{"compound": "orthorhombic YSr2NaSe4", "space_group": "Cmmm", "method": "G0W0 with the Bethe-Salpeter equation (from r2SCAN)", "theoretical optical bandgap at the G0W0/BSE level [eV]": 3.52, "lowest direct exciton energy (G0W0+BSE) [eV]": 3.56, "theoretical exciton binding energy included in the optical gap [eV]": 0.24}
{"compound": "Cs2CoSiO4", "space_group": "I-4", "method": "GGA-PBE", "net spin moment [Bohr magnetons per atom]": 0.00}
{"compound": "tetragonal Cr5B3", "space_group": "I4/mcm", "method": "GGA-PBE", "shear modulus of elasticity [GPa]": 197, "E [GPa]": 483}
{"compound": "orthorhombic Mo3La2O12", "space_group": "C222", "method": "GGA-PBE", "net spin moment [Bohr magnetons per atom]": 0.00}
{"compound": "alpha-U", "method": "r²SCAN", "shear modulus of elasticity [GPa]": 121.8, "E [GPa]": 292, "measured": "shear modulus = 70.61 GPa (A20), Young's modulus = 205 GPa (polycrystal, 298 K, as cast)"}
{"compound": "orthorhombic SnNiTh", "space_group": "Pnma", "method": "r²SCAN", "net spin moment [Bohr magnetons per atom]": 0.00}
{"compound": "tetragonal NiBaLi2O4", "space_group": "I-42m", "method": "r2SCAN+U", "theoretical energy gap [eV]": 0.26}
{"compound": "monoclinic TcMg2H7", "space_group": "C2/c", "method": "r²SCAN", "volume [Å^3/atom]": 8.2}
{"compound": "cubic ReSrF6", "space_group": "Fm-3m", "method": "r²SCAN", "ΔE_f [eV per atom]": -3.06}
{"compound": "trigonal Eu3CaSi2O8", "space_group": "P-3m1", "method": "r²SCAN", "crystal density [g/cm^3]": 5.85, "decomposition energy ΔE_d (compound minus competing phases) [meV per atom]": 46, "cohesive energy per atom [eV per atom]": 6.12}
{"compound": "V2CrB2", "space_group": "P4/mbm", "method": "r²SCAN", "ΔE_f [eV per atom]": -0.71}
{"compound": "ZrTiO4", "space_group": "C2/m", "method": "HSE", "theoretical energy gap [eV]": 4.80, "measured": "ZrTiO4 (alloy, Pbcn): band gap = 3.65 eV (diffuse reflectance at room temperature)"}
{"compound": "wurtzite-derived Mg2SbN3", "method": "r²SCAN", "shear modulus of elasticity [GPa]": 65, "E [GPa]": 165}
{"compound": "tetragonal ordered Cd0.5Zn0.5S", "space_group": "I-42d", "method": "DD-RSH-CAM with spin-orbit coupling", "theoretical DD-RSH-CAM E_g(min. direct) − E_g(fundamental) [eV]": 0.00}
{"compound": "monoclinic B9O", "space_group": "C2/m", "system": "start: r²SCAN", "method": "GW (G₀W₀@r2SCAN)", "theoretical energy gap [eV]": 3.52}
{"compound": "LuBiF6", "space_group": "Pmc21", "method": "r²SCAN", "theoretical energy gap [eV]": 5.58}
{"compound": "GdYb4O5", "space_group": "I4/m", "method": "r²SCAN", "crystal density [g/cm^3]": 11.26, "cohesive energy per atom [eV per atom]": 5.77, "electronic DOS g(E_F) [per eV per atom]": 0.244}
{"compound": "orthorhombic CuK2F5", "space_group": "Pnma", "method": "r²SCAN", "theoretical energy gap [eV]": 1.81}
{"compound": "Rb2OsTaO6", "space_group": "Imma", "method": "r2SCAN+rVV10", "theoretical E_g^dir [eV]": 1.15}
{"compound": "Na7Re2N7", "space_group": "P-1", "method": "r²SCAN", "net spin moment [Bohr magnetons per atom]": 0.00}
{"compound": "tetragonal AgSrPoF", "space_group": "P4/nmm", "method": "r2SCAN+rVV10", "crystal density [g/cm^3]": 7.50, "decomposition energy ΔE_d (compound minus competing phases) [meV per atom]": 16, "cohesive energy per atom [eV per atom]": 4.15}
{"compound": "orthorhombic RhYGe", "space_group": "Pnma", "method": "r2SCAN, from the Fermi surface", "mean plasma energy ħω_p [eV]": 3.05}
{"compound": "Ba5Sb3", "space_group": "I4/mcm", "method": "r²SCAN", "ΔE_f [eV per atom]": -1.16}
{"compound": "monoclinic PaLaN3", "space_group": "C2/m", "method": "r²SCAN", "volume [Å^3/atom]": 15.5}
{"compound": "orthorhombic Ti2ThN4", "space_group": "Pna21", "method": "r²SCAN", "ΔE_f [eV per atom]": -1.72}
{"compound": "orthorhombic PdNaKS2", "space_group": "Pmmn", "method": "HSE", "theoretical E_g^dir [eV]": 2.56}
{"compound": "tetragonal AuCsF2", "space_group": "I4/mcm", "method": "HSE", "volume [Å^3/atom]": 25.0}
{"compound": "tetragonal Cu3S2", "space_group": "P-4m2", "method": "r²SCAN", "volume [Å^3/atom]": 15.6}
{"compound": "TaFe3B2", "space_group": "P6/mmm", "system": "no spin", "method": "GGA-PBE", "volume [Å^3/atom]": 10.0}
{"compound": "tetragonal Bi2ScLi3", "space_group": "I-42d", "method": "r²SCAN", "volume [Å^3/atom]": 25.8}
{"compound": "trigonal SnGaPd4Ba2", "space_group": "P-3m1", "method": "r2SCAN+rVV10", "net spin moment [Bohr magnetons per atom]": 0.00}
{"compound": "CsMnSbSe4", "space_group": "I-4", "method": "r²SCAN", "volume [Å^3/atom]": 35.4}